Calculated properties

PET-OMat-S (machine-learned potential) run on tetragonal Zr3Si2 [P4/mbm, tetragonal] finished: V/N = 18.7 A^3/atom
GGA-PBE run on tetragonal ScNbO4 [I4_1/a, tetragonal] finished: calculated minimum direct band gap = 3.583 eV; vs measured: ScNbO4 (monoclinic wolframite-type, P2/c): band gap 4.8 eV (powder, UV-vis diffuse reflectance)
r2SCAN meta-GGA run on tetragonal B3P2As [I-4m2, tetragonal], neutral V_B center (next to 4 P), 30-atom cell, μi = μi(pure element) finished: defect formation enthalpy ΔHf = 4.18 eV
r2SCAN meta-GGA run on HfZrO4 [I-4m2] finished: electron effective mass m* = 0.68 mₑ
GGA-PBE run on perovskite KTaO3, Nb_Ta center, 1-in-8 replacement finished: calculated maximum gap around the Fermi energy = 2.041 eV, calculated electronic gap between occupied and empty levels = 2.041 eV; vs measured: undoped KTaO3 (Pm-3m): band gap 3.5 eV (powder, diffuse reflectance)
DFT-LDA run on 1T-TaS2, sheet, 4 ML finished: cleavage energy = 0.31 J/m2
RPBE+D3 run on BiSb3S2Te4 [Cm], neutral Te vacancy (site 4 of 4), 30-atom cell, from the pure elements (remark: doubtful: it includes the strain energy of another functional's geometry) finished: defect formation enthalpy ΔHf = 1.36 eV
r2SCAN meta-GGA run on Ba3TaTi2O9 [P-3m1], As substituting for O (next to 2 Ti), 1 in 18 finished: density of electronic states g(E) within roughly 0.4 eV on either side of the Fermi level = 0.157 states/eV per atom
PBE0@PBE run on monoclinic Ga5P4As(010) [Cm, monoclinic], film thickness 7.9 Å finished: calculated band gap Eg = 2.59 eV; vs measured: bulk GaP0.8As0.2 (alloy, F-43m): band gap 2.06 eV (polycrystal, indirect, photovoltaic and luminescence)
r2SCAN meta-GGA run on MgO [Fm-3m], Li substituting for Mg, 1 in 16 finished: a = 4.192 Å, average distance from the dopant site to its 6 nearest neighbors = 2.142 Å, ΔV/V (per-atom volumes) = -0.198 %
vdW-DF run on thortveitite-type Cd2V2O7(110), film thickness 11.1 Å finished: calculated band gap Eg = 2.64 eV
r2SCAN+SOC run on WC-type TaC finished: density of electronic states g(E) within roughly 0.4 eV on either side of the Fermi level = 0.672 states/eV per atom
PBE+D3(BJ) run on orthorhombic WMo3Se8 [Pmm2, orthorhombic] finished: a = 3.276 Å, b = 12.72 Å, c = 5.675 Å, theoretical density = 7.747 g/cm3, mean NN distance = 2.527 Å, mean nearest-neighbour (NN) distance of molybdenum for a coordination number of 6 = 2.527 Å
PET-OMAD-S (machine-learned potential) run on triclinic Sb4S3Te3 [P1, triclinic], Pb_Sb center (site 2 of 4), 1-in-12 replacement finished: substitution energy E_sub = -0.48 eV
GGA-PBEsol run on trigonal CaAlAs [P3m1, trigonal], neutral V_As center, supercell of 27 atoms finished: density of electronic states g(E) within roughly 0.4 eV on either side of the Fermi level = 0.235 states/eV per atom
GGA-PBEsol run on orthorhombic La2BC3 [Amm2, orthorhombic] finished: heat of formation = 0.01 eV/atom